## GaMg2CuS4 [I-42m]
a hybrid's calculation of manganese's light (HSE06 ΔSCF on r²SCAN+U's structure, scaled to measurement) results
Mn²⁺ photoluminescence (PL) energy: 2.11 eV

## AlGaAsP [R3m]
an optimally tuned hybrid (PBE-based) results
tuned short-range Hartree–Fock exchange fraction: 30.4 %
Wannier spread Ω of the orbital used for tuning: 2.93 Å²

## L21 SnMnCo2
r2SCAN results
mean atomic volume: 13.2 Å^3/atom
measured: volume 13.57 Å³/atom (diffraction)

## L12 HfAl3 [Pm-3m], (111) surface, slab: large
the study of adsorption in BEEF-vdW (on RPBE's structures) results
BEEF-vdW error estimate for E_ads(H): 0.06 eV

## Ta4CoBe [I422], (111) surface, no spin
r2SCAN results
surface formation energy: 2.92 J m-2

## BeMgTe2 [I-42d], point defect V_Te^×, Te-rich
r²SCAN+rVV10 results
E_form: 4.01 eV

## In3LaS6 [P21/m]
r²SCAN+rVV10 results
bulk modulus K: 73 GPa

## W4Ta3 [I4/mmm], slab: large
RPBE results
RPBE ΔE_ads(*H): -0.86 eV
RPBE Ead(OH): -1.312 eV
RPBE adsorption energy difference ΔE_H − ΔE_OH: 0.45 eV

## TaAlO4 [C2/m]
HSE06 with spin-orbit coupling where it matters, at 300 K results
HSE06 electron DOS mass: 2.49 m_0

## Li2BaSiSe4 [I-42m], (101) surface
r2SCAN results
surface formation energy: 0.51 J m-2

## Sn7Ge16TaO48 [C2]
r2SCAN results
theoretical bandgap: 0.00 eV

## Ni2SrSi [Pmmn]
r2SCAN results
bulk modulus K: 78 GPa

## Zr3FeBa2F20 [P1]
r2SCAN results
remark: the magnetic order is undecided
total magnetic moment per atom: 0.15 μ_B/atom

## Nb2Sr2O7 [Cmc21]
HSE06 results
theoretical Eg^dir: 4.41 eV
mass per unit volume: 5.15 g cm⁻³
decomposition energy ΔEd (compound minus competing phases): -18 meV/atom
measured: band gap 3.9 eV (layered perovskite), density 5.1 g/cm³ (X-ray density)

## Al6MgO10 [Cm], point defect Co_i
r2SCAN results
relaxation volume of one Co interstitial: 12.2 Å³
M_tot(host cell + one Co atom) − M_tot(host cell): 2.02 μ_B

## Li2CdGeS4 [Pmn21], (010) surface
r²SCAN+rVV10 results
VBM depth below vacuum: 6.28 eV